Simulation summary

Compound	Space group	System	measured	Functional	Result
tetragonal In3As2P	I-4m2	-	In3As2P (alloy, F-43m): band gap 0.7 eV (0 K, transmission edge and photoluminescence)	GGA-PBEsol	calculated bandgap energy 0.00 eV
triclinic Na3InI2Cl4	P-1	+1% isotropic strain within the (001) plane	-	GGA-PBEsol	strain energy Es 0.505 meV atom⁻¹; average in-plane normal stress (+ tensile, − compressive) 0.274 GPa
monoclinic Sc6BiAs2Se3	C2/m	-	-	r²SCAN+SOC	formation energy from the elements -1.60 eV/atom
cubic Mn2CoGa	F-43m	+1.2% isotropic strain within the (001) plane	unstrained Mn2CoGa (F-43m): saturation moment per atom 0.495 μB (polycrystal, 5 K, SQUID)	rSCAN	magnetic moment per atom 1.99 μB per atom
tetragonal Sr2NbO4	I4/mmm	P = 20 GPa	-	r²SCAN	lowest ω_opt(Γ) (< 0 if imaginary) 129.4 1/cm
trigonal AgTlGeF6	P312	-	-	LMBJ	calculated bandgap energy 5.20 eV
monoclinic Ir5RhSi4	C2/m	+3.6% isotropic strain within the (001) plane	-	HSE	mean atomic volume 14.6 A^3/atom
Ba3Zn3AsP2H3	R3	-	-	GGA-PBEsol	elastic constant C13 31.09 GPa; elastic constant C33 72.89 GPa; elastic constant C44 44.94 GPa; νH 0.213; aggregate compressional wave velocity VP 4.472 km s⁻¹; transverse elastic wave velocity in the polycrystal 2.699 km s⁻¹
monoclinic Sc2SiGeO7	Cm	-	-	GGA-PBEsol	mean high-frequency relative permittivity 3.735; static refractive index n(0) averaged over directions 1.933
tetragonal AgCuCdSnSe4	I-4	-	-	GGA-PBEsol	formation energy from the elements -0.31 eV/atom
orthorhombic SrMgZn2F8	Cmmm	+2.4% isotropic strain within the (001) plane	-	r²SCAN+D4	mean atomic volume 13.3 A^3/atom
orthorhombic Ca2CuO3	Immm	+2% isotropic strain within the (100) plane	unstrained Ca2CuO3 (Immm): band gap 1.7 eV (electron spectroscopy)	HSE	calculated bandgap energy 0.00 eV
cubic Ba2TiPdO6	Fm-3m	-	-	DD-RSH-CAM	calculated bandgap energy 2.52 eV
tetragonal Zn2PtAg	P4/mmm	-	-	SevenNet-l3i5 (machine-learned potential)	formation energy from the elements -0.32 eV/atom
hexagonal MoVTe4	P-6m2	-1.5% uniaxial strain parallel to [1-100]	-	optB88-vdW	calculated bandgap energy 0.00 eV
tetragonal Sc3Cu2Zn	P4/mmm	-	-	HSE	mean density of states in a window of roughly ±0.2 eV centred on EF 0.504 states/eV per atom